| crystal | symmetry | system | theory | remark | highest zone-center phonon frequency [cm⁻¹] | experimental value |
|---|---|---|---|---|---|---|
| Cu2Sc2Ba3O5Te2 | I4/mmm | - | HISS | without LO-TO splitting | 752 | - |
| Ca2SrF6 | P-31m | - | DFT-r2SCAN | without LO-TO splitting | 394 | - |
| perovskite LuLaO3 | - | +1% isotropic strain within the (001) plane | DFT-r2SCAN | without LO-TO splitting | 623 | - |
| La3MgO | Pm-3m | - | SevenNet-l3i5 (machine-learned potential) | without LO-TO splitting | 282 | - |
| Cs2Ge2O3 | R-3m | - | DFT (LDA) | without LO-TO splitting | 648 | - |
| In3GaAs3Sb | P3m1 | - | SevenNet-0+D3(BJ) (machine-learned potential) | without LO-TO splitting | 217 | - |
| GeAs4STe6 | P-3m1 | - | r2SCAN+rVV10 | without LO-TO splitting | 237 | - |
| HgCdC4N4S4 | I-4 | +3% uniaxial strain along [100], other dimensions held | DFT-r2SCAN | without LO-TO splitting | 2199 | unstrained HgCdC4N4S4 (I-4): highest zone-centre phonon = 2120 cm⁻¹ (FTIR absorption) |